First-principles data

rock-salt KF, +3% biaxial strain in the (001) plane, other dimensions held
functional: r2SCAN
computed minimum direct energy gap: 6.569 eV
expt.: unstrained KF (rock-salt, Fm-3m): band gap = 11.0 eV (approximate)

ZnCd3Te4 (space group P-43m)
functional: r2SCAN0
remark: doubtful: it includes the strain energy of another functional's geometry
energy of mixing ΔE_mix (reference states: CdTe and ZnTe, both in space group F-43m): 7.112 meV/atom

Zr2Ag (space group I4/mmm)
functional: PBEsol
remark: without LO-TO splitting
top zone-centre optical mode: 202 cm-1

BN (space group F-43m), -3% uniaxial strain along [110]
functional: non-SCC DFTB (tight binding)
volume per atom: 6.2 Å3/atom
expt.: unstrained BN (F-43m): volume = 5.91 Å³/atom (diffraction)

LaScO3 (space group P-6m2)
functional: PBEsol
remark: without LO-TO splitting
top zone-centre optical mode: 649 cm-1

hexagonal Na3P (space group P63/mmc)
functional: PBE+D3
harmonic mean of the directional hole effective masses: 0.278 m_0

zinc-blende CdSe
functional: GW (G0W0@PBE)
computed minimum direct energy gap: 1.278 eV
expt.: band gap = 1.7 eV (zincblende, 300 K)

3C-SiC, at 6 GPa
functional: LDA
harmonic mean of the directional hole effective masses: 0.522 m_0
expt.: SiC (3C, F-43m) at ambient pressure: hole mass = 0.45 m_e

B2 IrAl (space group Pm-3m)
functional: PBE
remark: without LO-TO splitting
top zone-centre optical mode: 280 cm-1

ReAl2 (space group P6_3/mmc)
functional: PBEsol
density of states within about 0.2 eV of the Fermi energy: 0.330 states/eV per atom
Hill-averaged shear modulus G_H: 51.16 GPa
VRH-averaged elastic modulus E: 136.6 GPa
second-order elastic constant C11: 148.5 GPa
second-order elastic constant C12: 118.9 GPa
second-order elastic constant C13: 136.0 GPa

CaAl2Se4 (space group I-4)
functional: HSE06@PBE
computed band gap: 3.88 eV

SrGaSiH (space group P3m1), +3.6% biaxial strain in the (0001) plane
functional: PBEsol
Debye temperature (elastic): 383.0 K

InAlO3 (space group R3m)
functional: PBEsol
ε(0): 10.2

Hf3WAl2C2 (space group P3m1)
functional: r2SCAN
computed band gap: 0.00 eV

delafossite CuGaO2 (space group R-3m)
functional: PBEsol
remark: doubtful
harmonic mean of the directional hole effective masses: 1.563 m_0

zinc-blende CdTe (space group F-43m), +0.5% biaxial strain in the (001) plane
functional: HSE06@PBE
computed band gap: 1.42 eV
expt.: unstrained CdTe (cubic, F-43m): band gap = 1.44 eV (direct)